Crystal  Space group  Theory  Result  experiment
orthorhombic Sr$_{3}$Nb$_{2}$As$_{4}$  Pmn2$_{1}$  PET-MAD, harmonic, on a structure that the potential relaxed and DFT didn't  lowest optical phonon at Γ (negative if imaginary) by a learned potential 41 cm⁻¹; highest phonon at Γ without the LO shift by a learned potential 281 cm⁻¹; lowest phonon among the waves that double the cell (negative if imaginary) by a learned potential 22 cm⁻¹; most imaginary phonon (negative, or 0 if there is none) by a learned potential 0 cm⁻¹; top of the phonon spectrum by a learned potential 282 cm⁻¹; mean phonon frequency by a learned potential 140 cm⁻¹  -
CrMnAsF  P4/nmm  PET-OMat, harmonic, on a structure that the potential relaxed and DFT didn't  lowest optical phonon at Γ (negative if imaginary) by a learned potential 19 cm⁻¹; highest phonon at Γ without the LO shift by a learned potential 414 cm⁻¹; lowest phonon among the waves that double the cell (negative if imaginary) by a learned potential -65 cm⁻¹; most imaginary phonon (negative, or 0 if there is none) by a learned potential -65 cm⁻¹; top of the phonon spectrum by a learned potential 415 cm⁻¹  -
scheelite-type ScVO$_{4}$  I4$_{1}$/a  a learned potential, harmonic, on a structure that the potential relaxed and DFT didn't  lowest optical phonon at Γ (negative if imaginary) by a learned potential 182 cm⁻¹; highest phonon at Γ without the LO shift by a learned potential 840 cm⁻¹; lowest phonon among the waves that double the cell (negative if imaginary) by a learned potential 88 cm⁻¹; most imaginary phonon (negative, or 0 if there is none) by a learned potential 0 cm⁻¹; top of the phonon spectrum by a learned potential 942 cm⁻¹; mean phonon frequency by a learned potential 408 cm⁻¹  highest zone-centre phonon = 826.1 cm⁻¹ (powder, Raman)
HfGe4Bi5  Pm  PET-MAD, harmonic, on a structure that the potential relaxed and DFT didn't  lowest optical phonon at Γ (negative if imaginary) by a learned potential -14 cm⁻¹; highest phonon at Γ without the LO shift by a learned potential 295 cm⁻¹; lowest phonon among the waves that double the cell (negative if imaginary) by a learned potential -14 cm⁻¹; most imaginary phonon (negative, or 0 if there is none) by a learned potential -14 cm⁻¹; top of the phonon spectrum by a learned potential 295 cm⁻¹  -
monoclinic ordered AlTe$_{0.5}$S$_{2.5}$  C2/m  a learned potential, harmonic, on a structure that the potential relaxed and DFT didn't  lowest optical phonon at Γ (negative if imaginary) by a learned potential -30 cm⁻¹; highest phonon at Γ without the LO shift by a learned potential 505 cm⁻¹; lowest phonon among the waves that double the cell (negative if imaginary) by a learned potential -47 cm⁻¹; most imaginary phonon (negative, or 0 if there is none) by a learned potential -47 cm⁻¹; top of the phonon spectrum by a learned potential 525 cm⁻¹  -
tetragonal MoFe$_{3}$Au$_{3}$ZnSn  P4mm  PET-OMat, harmonic, on a structure that the potential relaxed and DFT didn't  lowest optical phonon at Γ (negative if imaginary) by a learned potential 8 cm⁻¹; highest phonon at Γ without the LO shift by a learned potential 294 cm⁻¹; lowest phonon among the waves that double the cell (negative if imaginary) by a learned potential -17 cm⁻¹; most imaginary phonon (negative, or 0 if there is none) by a learned potential -17 cm⁻¹; top of the phonon spectrum by a learned potential 295 cm⁻¹  -
LaYSiS5  P21/c  PET-MAD, harmonic, on a structure that the potential relaxed and DFT didn't  lowest optical phonon at Γ (negative if imaginary) by a learned potential 60 cm⁻¹; highest phonon at Γ without the LO shift by a learned potential 571 cm⁻¹; lowest phonon among the waves that double the cell (negative if imaginary) by a learned potential 37 cm⁻¹; most imaginary phonon (negative, or 0 if there is none) by a learned potential 0 cm⁻¹; top of the phonon spectrum by a learned potential 574 cm⁻¹; mean phonon frequency by a learned potential 224 cm⁻¹  -
AgFeO(SeO3)  P21/c  PET-OMat, harmonic, on a structure that the potential relaxed and DFT didn't  lowest optical phonon at Γ (negative if imaginary) by a learned potential 37 cm⁻¹; highest phonon at Γ without the LO shift by a learned potential 739 cm⁻¹; lowest phonon among the waves that double the cell (negative if imaginary) by a learned potential 21 cm⁻¹; most imaginary phonon (negative, or 0 if there is none) by a learned potential 0 cm⁻¹; top of the phonon spectrum by a learned potential 739 cm⁻¹; mean phonon frequency by a learned potential 304 cm⁻¹  -
tetragonal FeCoAu$_{2}$  P4mm  PET-OMat, harmonic, on a structure that the potential relaxed and DFT didn't  lowest optical phonon at Γ (negative if imaginary) by a learned potential 1 cm⁻¹; highest phonon at Γ without the LO shift by a learned potential 282 cm⁻¹; lowest phonon among the waves that double the cell (negative if imaginary) by a learned potential 1 cm⁻¹; most imaginary phonon (negative, or 0 if there is none) by a learned potential 0 cm⁻¹; top of the phonon spectrum by a learned potential 298 cm⁻¹; mean phonon frequency by a learned potential 140 cm⁻¹  -
triclinic Ag$_{3}$NiNbO$_{5}$  P$\bar{1}$  PET-OMat, harmonic, on a structure that the potential relaxed and DFT didn't  lowest optical phonon at Γ (negative if imaginary) by a learned potential 32 cm⁻¹; highest phonon at Γ without the LO shift by a learned potential 777 cm⁻¹; lowest phonon among the waves that double the cell (negative if imaginary) by a learned potential 15 cm⁻¹; most imaginary phonon (negative, or 0 if there is none) by a learned potential 0 cm⁻¹; top of the phonon spectrum by a learned potential 782 cm⁻¹; mean phonon frequency by a learned potential 274 cm⁻¹  -
monoclinic LuAl$_{3}$O$_{6}$  C2/c  PET-MAD, harmonic, on a structure that the potential relaxed and DFT didn't  lowest optical phonon at Γ (negative if imaginary) by a learned potential 92 cm⁻¹; highest phonon at Γ without the LO shift by a learned potential 876 cm⁻¹; lowest phonon among the waves that double the cell (negative if imaginary) by a learned potential 71 cm⁻¹; most imaginary phonon (negative, or 0 if there is none) by a learned potential 0 cm⁻¹; top of the phonon spectrum by a learned potential 927 cm⁻¹; mean phonon frequency by a learned potential 443 cm⁻¹  -
orthorhombic Sc$_{2}$MoN$_{4}$  Pmma  PET-MAD, harmonic, on a structure that the potential relaxed and DFT didn't  lowest optical phonon at Γ (negative if imaginary) by a learned potential 87 cm⁻¹; highest phonon at Γ without the LO shift by a learned potential 908 cm⁻¹; lowest phonon among the waves that double the cell (negative if imaginary) by a learned potential 54 cm⁻¹; most imaginary phonon (negative, or 0 if there is none) by a learned potential 0 cm⁻¹; top of the phonon spectrum by a learned potential 929 cm⁻¹; mean phonon frequency by a learned potential 394 cm⁻¹  -
Sr4ZnO5  Pca21  PET-MAD, harmonic, on a structure that the potential relaxed and DFT didn't  lowest optical phonon at Γ (negative if imaginary) by a learned potential 22 cm⁻¹; highest phonon at Γ without the LO shift by a learned potential 610 cm⁻¹; lowest phonon among the waves that double the cell (negative if imaginary) by a learned potential 11 cm⁻¹; most imaginary phonon (negative, or 0 if there is none) by a learned potential 0 cm⁻¹; top of the phonon spectrum by a learned potential 610 cm⁻¹; mean phonon frequency by a learned potential 238 cm⁻¹  -
monoclinic Sr$_{2}$AlS$_{3}$  P2$_{1}$  PET-MAD, harmonic, on a structure that the potential relaxed and DFT didn't  lowest optical phonon at Γ (negative if imaginary) by a learned potential 24 cm⁻¹; highest phonon at Γ without the LO shift by a learned potential 464 cm⁻¹; lowest phonon among the waves that double the cell (negative if imaginary) by a learned potential 7 cm⁻¹; most imaginary phonon (negative, or 0 if there is none) by a learned potential 0 cm⁻¹; top of the phonon spectrum by a learned potential 464 cm⁻¹; mean phonon frequency by a learned potential 194 cm⁻¹  -
orthorhombic Ga$_{2}$SiO$_{5}$  Pnma  PET-MAD, harmonic, on a structure that the potential relaxed and DFT didn't  lowest optical phonon at Γ (negative if imaginary) by a learned potential 90 cm⁻¹; highest phonon at Γ without the LO shift by a learned potential 1133 cm⁻¹; lowest phonon among the waves that double the cell (negative if imaginary) by a learned potential 67 cm⁻¹; most imaginary phonon (negative, or 0 if there is none) by a learned potential 0 cm⁻¹; top of the phonon spectrum by a learned potential 1164 cm⁻¹; mean phonon frequency by a learned potential 450 cm⁻¹  -
trigonal Cu$_{2}$GaGe  P3m1  PET-MAD, harmonic, on a structure that the potential relaxed and DFT didn't  lowest optical phonon at Γ (negative if imaginary) by a learned potential 8 cm⁻¹; highest phonon at Γ without the LO shift by a learned potential 283 cm⁻¹; lowest phonon among the waves that double the cell (negative if imaginary) by a learned potential -48 cm⁻¹; most imaginary phonon (negative, or 0 if there is none) by a learned potential -48 cm⁻¹; top of the phonon spectrum by a learned potential 287 cm⁻¹  -
tetragonal VCuSi  P4/nmm  PET-MAD, harmonic, on a structure that the potential relaxed and DFT didn't  lowest optical phonon at Γ (negative if imaginary) by a learned potential 155 cm⁻¹; highest phonon at Γ without the LO shift by a learned potential 413 cm⁻¹; lowest phonon among the waves that double the cell (negative if imaginary) by a learned potential 65 cm⁻¹; most imaginary phonon (negative, or 0 if there is none) by a learned potential 0 cm⁻¹; top of the phonon spectrum by a learned potential 437 cm⁻¹; mean phonon frequency by a learned potential 252 cm⁻¹  -
orthorhombic Sc$_{4}$MgSi$_{2}$  Ibam  PET-OMat, harmonic, on a structure that the potential relaxed and DFT didn't  lowest optical phonon at Γ (negative if imaginary) by a learned potential 40 cm⁻¹; highest phonon at Γ without the LO shift by a learned potential 357 cm⁻¹; lowest phonon among the waves that double the cell (negative if imaginary) by a learned potential 19 cm⁻¹; most imaginary phonon (negative, or 0 if there is none) by a learned potential 0 cm⁻¹; top of the phonon spectrum by a learned potential 357 cm⁻¹; mean phonon frequency by a learned potential 205 cm⁻¹  -
trigonal Ba$_{2}$HfNbTe$_{6}$  P3  PET-MAD, harmonic, on a structure that the potential relaxed and DFT didn't  lowest optical phonon at Γ (negative if imaginary) by a learned potential 13 cm⁻¹; highest phonon at Γ without the LO shift by a learned potential 212 cm⁻¹; most imaginary phonon (negative, or 0 if there is none) by a learned potential 0 cm⁻¹; top of the phonon spectrum by a learned potential 213 cm⁻¹; mean phonon frequency by a learned potential 90 cm⁻¹; ratio of the lowest phonon gap's upper edge to its lower (1 if there is no gap) by a learned potential 1.17  -
monoclinic Al$_{2}$Sn$_{2}$O$_{5}$  P2/c  PET-MAD, harmonic, on a structure that the potential relaxed and DFT didn't  lowest optical phonon at Γ (negative if imaginary) by a learned potential 78 cm⁻¹; highest phonon at Γ without the LO shift by a learned potential 717 cm⁻¹; lowest phonon among the waves that double the cell (negative if imaginary) by a learned potential 14 cm⁻¹; most imaginary phonon (negative, or 0 if there is none) by a learned potential 0 cm⁻¹; top of the phonon spectrum by a learned potential 767 cm⁻¹; mean phonon frequency by a learned potential 383 cm⁻¹  -
orthorhombic Te$_{2}$S  Pmc2$_{1}$  PET-MAD, harmonic, on a structure that the potential relaxed and DFT didn't  lowest optical phonon at Γ (negative if imaginary) by a learned potential 30 cm⁻¹; highest phonon at Γ without the LO shift by a learned potential 283 cm⁻¹; lowest phonon among the waves that double the cell (negative if imaginary) by a learned potential 23 cm⁻¹; most imaginary phonon (negative, or 0 if there is none) by a learned potential 0 cm⁻¹; top of the phonon spectrum by a learned potential 293 cm⁻¹; mean phonon frequency by a learned potential 122 cm⁻¹  -